Computed values

Task: estimate the DFT-r2SCAN result for Fe2Rh2Pd3 (#160) (remark: doubtful).
Answer: volume 14.1 Å³/atom

Q: What does PET-OMat-S (machine-learned potential) give for rhodium metal (#63)?
A: The energy relative to the fcc structure is 105.4 meV/atom.

Q: What does WC give for a two-dimensional (2D) nanosheet of Mo2S2SeTe?
A: The calculated band gap is 1.32 eV.

Task: estimate the DFT-r2SCAN result for Li3Y3Pd2PtSi3 (#44).
Answer: volume 16.6 Å³/atom

Task: estimate the r²SCAN-L result for Ni5In2 (#66).
Answer: calculated band gap 0.00 eV

Q: What does DFT (LDA) give for Ag6Au2In (Immm)?
A: The density of states within about 0.2 eV of the Fermi level is 0.266 states/eV per atom.

Q: What does DFT-HSE06 give for MnPt4CoNi3 (#44) ((001) in-plane biaxial strain of +3%, no out-of-plane cell relaxation)?
A: The calculated band gap is 0.00 eV.

Task: estimate the DFT-r2SCAN result for Nb2VPt (#131) (collinear AFM, moments changing sign from one (110) plane to the next).
Answer: calculated band gap 0.00 eV

When unstrained BaAl2O4 (P63) is measured, the band gap is 5.8 eV (approximate).
Task: estimate the B3PW91 result for barium aluminate (#182) (+2.4% uniaxial deformation along [0001], cell otherwise fixed).
Answer: calculated band gap 5.95 eV

Q: What does DFT-PBEsol give for La3FeO6 (#36) (magnetic ordering: ferromagnetic)?
A: The lattice constant a is 9.314 Å, the lattice constant b is 11.72 Å, the lattice constant c is 5.648 Å, the density is 6.124 g/cm³ and the mean distance to the nearest neighbour is 2.114 Å.

Q: What does DFT-PBEsol give for WSTe (#10) (remark: doubtful: it includes the strain energy of another functional's geometry)?
A: The formation energy is -0.27 eV/atom.

Task: estimate the DFT-r2SCAN result for V3NbAl2N2 (#156) (+3% isotropic strain within the (11-20) plane).
Answer: strain normal to the (11-20) plane -1.846 %

Q: What does DFT-r2SCAN give for cubic barium zirconate (-3% isotropic strain within the (110) plane)?
A: The hole mass (harmonic mean over directions) is 1.276 m_e, the energy relative to the unstrained cell is 29.40 meV/atom and the mean in-plane stress, positive in tension is -11.10 GPa.

Task: estimate the rigid-ion Morse (force field) result for Li2BaGeO4 (#121).
Answer: volume 13.0 Å³/atom

In experiments on LiTaO3 (R3c), the volume is 10.57 Å³/atom (293 K, diffraction).
Task: estimate the SevenNet-l3i5 (machine-learned potential) result for LiTaO3 (P4/mbm).
Answer: volume 11.7 Å³/atom

Task: estimate the r²SCAN+rVV10 result for PbGe8C (#160) (remark: doubtful: it includes the strain energy of another functional's geometry).
Answer: formation energy 0.40 eV/atom

Q: What does HSE06+D3 give for CHI3 (#173) (at 8 GPa)?
A: The calculated smallest direct gap is 2.511 eV and the hole mass (harmonic mean over directions) is 0.450 m_e.

Q: What does DFT-r2SCAN give for Ca3Mg2Cu2As4 (#164)?
A: The hole mass (harmonic mean over directions) is 0.163 m_e and the median energy of the optical transitions is 3.665 eV.

Task: estimate the PBEsol+D3(BJ) result for BaCuPSe4 (#82).
Answer: hole mass (harmonic mean over directions) 0.575 m_e

Q: What does N12 give for Ti2FeN (#166)?
A: The density of states within about 0.2 eV of the Fermi level is 0.554 states/eV per atom, the mean Fermi velocity is 2.764 10⁵ m/s, the spin polarisation near the Fermi level is 8.36 % and the largest spin moment on one atom is 0.821 μB.

Q: What does LDA+SOC give for KLaBr4 (#123)?
A: The elastic constant C33 is 40.74 GPa, the elastic constant C44 is 7.91 GPa, the Poisson's ratio (Hill average) is 0.315, the longitudinal speed of sound in a polycrystal is 3.285 km/s, the transverse speed of sound in a polycrystal is 1.708 km/s and the elastic Debye temperature is 180.6 K.

Task: estimate the SevenNet-0 (machine-learned potential) result for AlGeTaO6 (#102).
Answer: elastic constant C44 112.3 GPa, Poisson's ratio (Hill average) 0.271, longitudinal speed of sound in a polycrystal 7.322 km/s, transverse speed of sound in a polycrystal 4.107 km/s and elastic Debye temperature 625.4 K

Q: What does SevenNet-l3i5 (machine-learned potential) give for Ag2CuPbSe4 (#82)?
A: The elastic constant C44 is 11.86 GPa, the Poisson's ratio (Hill average) is 0.408, the longitudinal speed of sound in a polycrystal is 3.040 km/s, the transverse speed of sound in a polycrystal is 1.199 km/s and the elastic Debye temperature is 134.6 K.

Q: What does DFT-PBEsol give for Pd2AgSn (P4/mmm)?
A: The lowest optical phonon at the zone centre (negative if imaginary) is 74.72 cm⁻¹.